According to HSE, YNa$_3$O$_3$ (space group Pm-3m, #221) (on the lattice of Na3LaO3) has a calculated band gap of 2.90 eV. According to GGA-PBEsol, Ca$_3$AsBrCl$_2$ (space group P4/mmm, #123) has a bulk modulus of 40 GPa. According to vdW-DF-cx, AlPd$_3$ (space group Immm, #71) has a density of states within about 0.4 eV of the Fermi level of 0.532 states/eV per atom. At the r2SCAN+rVV10 level, ordered WOI$_{1.5}$Br$_{2.5}$ (space group P1, #1) shows a formation energy of -1.09 eV per atom. According to r2SCAN+D3(BJ), SeOCl$_2$ (space group P2$_1$/m, #11) (remark: doubtful) has a lattice constant a of 4.234 Å. At the HSE level, wolframite-type MoMgO$_4$ (at 2 GPa) shows a calculated smallest direct gap of 4.114 eV. Experimentally, MoMgO4 (C2/m) has an optical gap of 4.97 eV (the energy at which the edge's Urbach tails converge, from 100 to 500 K, by optical absorption, on a single crystal). At the GGA-PBEsol level, Zn$_4$Mg$_2$SeTe$_5$ (space group P3m1, #156) shows a volume of 28.6 Å³ per atom. At the r²SCAN level, Cr$_5$S$_4$ (space group I4/m, #87) (remark: not the ground state; doubtful) shows a density of states within about 0.2 eV of the Fermi level of 0.450 states/eV per atom, a spin polarisation near the Fermi level of 79.25 % and a largest spin moment on one atom of 3.676 μB. According to MACE-MPA-0 (machine-learned potential), Lu$_3$O$_4$Br (space group P4/mmm, #123) (remark: without LO-TO splitting) has a highest zone-center phonon of 536 cm⁻¹. At the GGA-PBEsol level, ordered MgIn$_{1.5}$Ga$_{0.5}$O$_4$ (space group R-3m, #166) (-3.6% biaxial strain in the (11-20) plane, other dimensions held) shows a calculated smallest direct gap of 2.342 eV. At the GW (G₀W₀@PBE) level, In$_3$P$_2$As (space group P3m1, #156) shows a calculated smallest direct gap of 0.669 eV. At the GGA-PBEsol level, ordered BaZn$_{1.5}$Cd$_{0.5}$O$_3$ (space group C2, #5) shows an electron effective mass of 0.28 electron masses. According to GGA-PBEsol, ZrY$_2$N$_3$ (space group C2/m, #12) has a volume of 13.3 Å³ per atom. According to GGA-PBEsol, Ni$_2$CuPt (space group P4/mmm, #123) has a calculated band gap of 0.00 eV. At the PET-OMat-S (machine-learned potential) level, ordered CdS$_{0.75}$Se$_{0.125}$Te$_{0.125}$ (space group R3m, #160) shows a volume of 27.7 Å³ per atom. According to MACE-MPA-0 (machine-learned potential), MgYAuGa (space group F-43m) (+2% uniaxial strain along [110], other dimensions held) (remark: without LO-TO splitting) has a highest zone-center phonon of 189 cm⁻¹. According to GGA-PBEsol, VZrTa$_2$N$_4$ (space group P4mm, #99) (remark: not the ground state; doubtful) has a volume of 10.4 Å³ per atom. At the GGA-PBEsol level, vacancy-ordered double perovskite PtRb$_2$Cl$_6$ shows a volume of 26.8 Å³ per atom. Measurements on PtRb2Cl6 (Fm-3m) find a volume of 26.81 Å³/atom (diffraction). According to TPSS, Bi$_3$Mg$_2$As (space group C2, #5) (remark: doubtful: it relaxed to a cell whose proportions differ from the given one's by over 8%) has a calculated band gap of 0.12 eV. According to r²SCAN, ordered NaBr$_{0.5}$Cl$_{0.5}$ (space group Cmmm, #65) has a static dielectric constant of 3.6. According to r²SCAN, AlCuCoTi (space group Pmm2, #25) has a calculated band gap of 0.00 eV. According to HSE, InGaPSb (space group P3m1) (-3% biaxial strain in the (0001) plane, other dimensions held) has a calculated band gap of 0.00 eV. According to GGA-PBEsol, ordered ZnS$_{0.5}$Se$_{0.5}$ (space group P3m1, #156) (at 4 GPa) has a volume of 19.7 Å³ per atom. At the r²SCAN level, Ba$_2$OPo (space group P4/nmm, #129) shows an electron effective mass of 0.36 electron masses. According to r²SCAN, SnGeSiO$_6$ (space group P312, #149) (-1.5% biaxial strain in the (0001) plane) has a lattice constant a of 4.691 Å, a lattice constant c of 4.451 Å, a density of 6.176 g/cm³, a mean distance to the nearest neighbour of 1.815 Å, a shortest distance from Sn to its first shell of neighbours of 2.074 Å and a longest distance from Sn to its first shell of neighbours of 2.074 Å. At the MACE-MPA-0 (machine-learned potential) level, NiInSn (space group I4/mmm) shows a lowest optical phonon at the zone centre (negative if imaginary) of 55.79 cm⁻¹. At the EV93 level, Ca4Bi2O (space group I4/mmm) (+3% shear strain between [100] and [001]) shows a calculated smallest direct gap of 1.162 eV. According to r2SCAN-L, 4H-Ag (space group P63/mmc) (-1% biaxial strain in the (0001) plane) (remark: doubtful) has an energy relative to the unstrained cell of 1.705 meV/atom. At the optPBE-vdW level, Zn2AsBr (space group I-42d) shows a calculated band gap of 0.97 eV. According to HSE, ScCuSiTe$_4$ (space group I-4, #82) has a calculated smallest direct gap of 1.967 eV and a hole mass (harmonic mean over directions) of 1.151 m_e. At the BEEF-vdW level, PbAtI (space group Cm, #8) shows an electron effective mass of 0.32 electron masses. According to Hartree-Fock, HfSe$_2$ (space group R-3m, #166) has a calculated band gap of 6.74 eV. In experiments on HfSe2 (phase not stated), the band gap is 1.13 eV (single crystal, 298 K, indirect, E perpendicular to c, optical transmission).